Simulation summary

PBE run on CaMg2Sb2 (P-3m1), +1% axial strain along [11-20] at fixed cross-section finished: avg. NN distance rNN = 2.955 Å, min. Ca–1NN distance = 3.279 Å, maximum distance from Ca to its first-shell neighbors = 3.297 Å
Stillinger-Weber (force field) run on Hg2SeTe (P-4m2) finished: lowest optical phonon frequency at Γ (imaginary shown as negative) = 58.26 cm^-1
PBEsol run on In2Al5As7 (I-4m2), +3% (110) biaxial strain, out-of-plane dimension fixed finished: avg. NN distance rNN = 2.539 Å, min. As–1NN distance = 2.514 Å, maximum distance from As to its first-shell neighbors = 2.658 Å
LDA run on beta-InSe finished: volume = 28.4 Å³/atom
LDA run on GeVCSn (R3m) finished: calculated energy band gap = 0.00 eV
PBE+D4 run on BiSbTe3, sheet, +1.5% uniaxial strain in its plane, at right angles to a shortest lattice vector finished: calculated energy band gap = 0.79 eV
PBE run on Fe2MnNi (P2/m), lattice fixed to that of Fe2PtNi finished: avg. NN distance rNN = 2.600 Å, ⟨dNN⟩ (Mn site, 12-fold coordination) = 2.624 Å
PBEsol run on CuCoNi2Al4 (Pmmm), +1% uniaxial strain parallel to [010] finished: maximum distance from Cu to its first-shell neighbors = 2.525 Å, mean transverse normal strain = -0.380 %
SevenNet-l3i5 (machine-learned potential) run on Sr2HfZrO6 (P4/mmm) finished: volume = 14.5 Å³/atom
WC run on InGaTe2, 2D slab (remark: doubtful) finished: electron affinity χ = 4.14 eV
PBE run on PtCoOSe (R3m) finished: unit cell dimension a = 3.139 Å, lattice constant c = 20.00 Å, density = 10.19 g cm⁻³, avg. NN distance rNN = 2.075 Å, min. Co–1NN distance = 2.059 Å, maximum distance from Co to its first-shell neighbors = 2.245 Å
PET-OMat-S (machine-learned potential) run on cubic CsPbI3 finished: ΔHf = -1.14 eV/atom; vs observed: CsPbI3 (Pnma): formation enthalpy -538.9 kJ/mol (solution calorimetry in DMSO)